DFT results

compound, space group, case, functional, cell volume per atom [A^3/atom], expt.
Ca2HFCl2, P-4m2, -, optPBE-vdW, 17, -
GaSb6P2As5, R3m, -, PET-OMat-S (machine-learned potential), 29, -
ScNi4Cu, F-43m, at 2 GPa, MACE-MPA-0 (machine-learned potential), 13, -
FePb2, Fmmm, -, BLYP, 25, -
Ga3VO7, R3m, "biaxial ε∥ = +1%, (11-20) plane", r2SCAN+rVV10, 12, -
MgGa2SiO6, R3, -, r2SCAN, 9, -
Ti3TaCN3, P4/mmm, -, PBEsol, 10, -
PdCuSi2, P4/mmm, -, r2SCAN, 13, -
SrAl2Te4, I422, -, PBEsol, 32, -
Mo3Mn3Ir3SiGe2, Imm2, -, MACE-MPA-0 (machine-learned potential), 14, -
ordered W1.5Mo1.5Rh, P-4m2, -, PET-OMat-S (machine-learned potential), 16, -
ZrIBr2, Ama2, -, HSE06+D3(BJ), 32, -
ordered PbS0.4Se0.6, I4/mmm, -, PBEsol, 27, -
BaGa2Se2Te2, Cccm, -, HISS, 33, -
TaVCN, P63mc, -, MS1, 10, -
CdAlSbO, Cm, -, HSE06, 23, -
Si7C, I-42m, 5 GPa, GFN1-xTB (tight binding), 18, -
GaTaO4, F-43m, -, optB86b-vdW, 25, -
Zr4N, Cmmm, -, r2SCAN, 20, -
NbCu, P4/mmm, -, HSE06, 15, -
ZnSiO3, Pm-3m, -, r2SCAN, 9, ZnSiO3 (C2/c): volume 11.05 Å³/atom (diffraction)
Cu2HgSiSTe2Se, Cm, -, PET-OMat-S (machine-learned potential), 25, -
SrTiSb, I4/mmm, -0.5% biaxial strain in the (110) plane, r2SCAN, 27, -
Ga2AlP3, P3m1, -, PET-MAD-S 1.6+D3(BJ) (machine-learned potential), 20, -